We ran r²SCAN on GaAlAsP(112̄0) surface (space group R3m) and found that its ionization energy is 5.5 eV. When K₂MnO₃(201) surface (space group Cmcm) is calculated with r²SCAN+U, the ionization energy is 3.3 eV. Experiment gives the (110) surface of GaP (F-43m) an ionisation energy of 6.01 eV ((110) face). We ran r²SCAN on GaP(110) surface and found that its ionization energy is 5.5 eV. We ran r²SCAN+rVV10 on Li₂HgSnSe₄(101) surface (space group I4̄2m) and found that its ionization energy is 5.4 eV. We ran r²SCAN on Tl₂BaTe₂(0001) surface (space group R3̄m) and found that its ionization energy is 4.0 eV. When NaTl₂ScF₆(100) surface (space group Fm3̄m) is calculated with r²SCAN, the ionization energy is 7.1 eV. When SrCaMgP₂(130) surface (space group Cmc2₁) is calculated with r²SCAN+rVV10, the ionization energy is 3.3 eV. We ran r²SCAN on a (130)-oriented surface of Ca₂BiO₂(AsO₄) (space group Cmc2₁) and found that its ionization energy is 5.2 eV.